DFT results

CuAu₂AsSe₄ [I4̄2m, no. 121] was studied in r2SCAN meta-GGA (remark: without LO-TO splitting), where its highest zone-center phonon frequency equals 207 cm⁻¹.

In the lab, MgTe (phase not stated) shows a zone-centre TO phonon of 235 cm⁻¹ (300 K, Raman spectroscopy). NaCl-type MgTe was studied in r2SCAN meta-GGA (remark: without LO-TO splitting), where its highest zone-center phonon frequency equals 145 cm⁻¹.

SrNiO₃ [P6₃mc, no. 186] was studied in PBEsol+U (remark: without LO-TO splitting), where its highest zone-center phonon frequency equals 665 cm⁻¹.

Within r²SCAN+D3(BJ), AlBr₂ [C2/m, no. 12] (at the lattice parameters of GaBr₂) (remark: without LO-TO splitting) is found to have a highest zone-center phonon frequency of 485 cm⁻¹.

Within r2SCAN meta-GGA, Ga₄SiO₄ [I4̄, no. 82] (remark: without LO-TO splitting) is found to have a highest zone-center phonon frequency of 561 cm⁻¹.

When CaCuO2 (infinite-layer, P4/mmm) is measured, the highest zone-centre phonon is 573 cm⁻¹ (film, 300 K, infrared reflectivity). infinite-layer CaCuO₂ (uniaxial strain ε = -1% along [100]) was studied in GGA-PBEsol (remark: without LO-TO splitting), where its highest zone-center phonon frequency equals 635 cm⁻¹.

Ni₆AgSb [P6̄m2, no. 187] (at the lattice parameters of Ni₆InSb) was studied in r2SCAN meta-GGA (remark: without LO-TO splitting), where its highest zone-center phonon frequency equals 256 cm⁻¹.

Ba₂SrAs₂ [P3̄m1, no. 164] ((0001) plane strained biaxially by +1.5%) was studied in r2SCAN meta-GGA (remark: without LO-TO splitting), where its highest zone-center phonon frequency equals 136 cm⁻¹.

Within r2SCAN meta-GGA, TaB [Cmcm] (+1.5% uniaxial strain along [001]) (remark: without LO-TO splitting) is found to have a highest zone-center phonon frequency of 589 cm⁻¹.

Within GGA-PBEsol, MoSi₃C₄ [P3m1, no. 156] (remark: without LO-TO splitting) is found to have a highest zone-center phonon frequency of 831 cm⁻¹.

Experimentally, unstrained HfO2 (monoclinic, P21/c) has a highest zone-centre phonon of 774 cm⁻¹ (highest Raman-active mode, Raman spectroscopy). Within r2SCAN meta-GGA, tetragonal HfO₂ ((110) plane strained biaxially by -1.5%) (remark: without LO-TO splitting) is found to have a highest zone-center phonon frequency of 700 cm⁻¹.

Sr₂HfTe₄ [Pbam, no. 55] was studied in GGA-PBEsol (remark: without LO-TO splitting), where its highest zone-center phonon frequency equals 165 cm⁻¹.